According to LDA, the (001) surface plane of zirconium titanium oxide ZrTiO4 (I41/a) (10.4 Å film) has a computed minimum direct band gap of 3.134 eV. In experiments on bulk ZrTiO4 (alloy, Pbcn), the band gap is 3.65 eV (diffuse reflectance at room temperature).